Simulation summary

When Sc2O3 in Pbcn is calculated with PBEsol, the bulk modulus is 191 GPa. Experiment gives Sc2O3 (Ia-3) a bulk modulus of 189 GPa (powder, equation of state).
When RuNi3GeSi3 in No. 6 is calculated with PET-OMat-S (machine-learned potential), the bulk modulus is 172 GPa.
When Hg2SSe in No. 156 is calculated with PET-OMAD-S (machine-learned potential), the bulk modulus is 53 GPa.
When La2Mn2O7 in No. 227 (with the lattice vectors of Y2Mn2O7) is calculated with PBEsol, the bulk modulus is 290 GPa.
We ran GFN1-xTB (tight binding) on CSi5 in P3m1 and found that its bulk modulus is 92 GPa.
When cubic strontium titanate in No. 221 is calculated with PBEsol, the bulk modulus is 185 GPa. Measurements on SrTiO3 (Pm-3m) find a bulk modulus of 173.3 GPa (cubic perovskite).
When face-centered cubic aluminum is calculated with PBE, the bulk modulus is 79 GPa. When it is measured, the bulk modulus is 75 GPa (adiabatic).
We ran GFN1-xTB (tight binding) on wurtzite indium phosphide in No. 186 and found that its bulk modulus is 68 GPa. In experiments on InP (cubic, F-43m), the bulk modulus is 71 GPa.
We ran PBE on RuNiAl2 in No. 123 and found that its bulk modulus is 178 GPa.
When Cd2SeTe in No. 115 is calculated with PBEsol, the bulk modulus is 46 GPa.
When La2AsF2Cl in No. 99 is calculated with PBE, the bulk modulus is 66 GPa.
When NiNaF3 in No. 221 is calculated with PBEsol (remark: doubtful), the bulk modulus is 96 GPa.
We ran PET-MAD-S 1.6 (machine-learned potential) on Al3Ga2P4As in No. 160 and found that its bulk modulus is 77 GPa.
When W2Mo2S7Se in No. 156 is calculated with GFN1-xTB (tight binding), the bulk modulus is 58 GPa.
We ran PBEsol on zinc-blende aluminum nitride and found that its bulk modulus is 202 GPa. In the lab, AlN (wurtzite, P63mc) shows a bulk modulus of 211 GPa.
When t-hafnium oxide is calculated with PET-OMat-S+D3(BJ) (machine-learned potential), the bulk modulus is 187 GPa. When HfO2 (PbCl2 type, Pnma) is measured, the bulk modulus is 340 GPa.
When Ni5Hg4Ga in No. 83 is calculated with PET-OMat-S (machine-learned potential), the bulk modulus is 118 GPa.
When hcp Mg in P63/mmc (started as hcp) is calculated with PBE, the bulk modulus is 37 GPa. As measured, Mg (P63/mmc) has a bulk modulus of 35.5 GPa (hcp, 298 K, self-consistent average of single-crystal elastic constants).
We ran SevenNet-l3i5 (machine-learned potential) on Nb2CO in No. 166 and found that its bulk modulus is 153 GPa.
When NbIr3 in No. 221 is calculated with r2SCAN, the bulk modulus is 331 GPa.
We ran MEAM (force field) on V (vanadium) in No. 229 and found that its bulk modulus is 159 GPa. In the lab, it shows a bulk modulus of 161.9 GPa (bcc).
We ran PET-OMat-S (machine-learned potential) on CoRuSi2 in No. 99 and found that its bulk modulus is 198 GPa.
We ran PBEsol on wurtzite gallium arsenide and found that its bulk modulus is 70 GPa. Experimentally, GaAs (F-43m) has a bulk modulus of 75.3 GPa (293 K).
When α-gallium nitride is calculated with LDA, the bulk modulus is 199 GPa. Experimentally, GaN (P63mc) has a bulk modulus of 188 GPa (hexagonal).
We ran PBEsol on Al2O3 in R-3 and found that its bulk modulus is 198 GPa. Measurements on Al2O3 (R-3c) find a bulk modulus of 254 GPa.
We ran PET-OMat-S (machine-learned potential) on TiPt2NiSi4 in Pm and found that its bulk modulus is 151 GPa.
When Cu2InAlSe4 in No. 164 is calculated with PBE, the bulk modulus is 52 GPa.
We ran MACE-MPA-0 (machine-learned potential) on PdPtGe2 in No. 26 and found that its bulk modulus is 128 GPa.
When KLaTi2O6 in No. 225 is calculated with r2SCAN, the bulk modulus is 197 GPa.
We ran PBE on NiAs-type niobium monosulfide and found that its bulk modulus is 163 GPa.
We ran PBEsol on ceria (CeO2) in Fm-3m and found that its bulk modulus is 193 GPa. As measured, CeO2 (Fm-3m) has a bulk modulus of 202 GPa (cubic fluorite, high-pressure powder XRD).
We ran WC on TiAg in No. 221 and found that its bulk modulus is 132 GPa.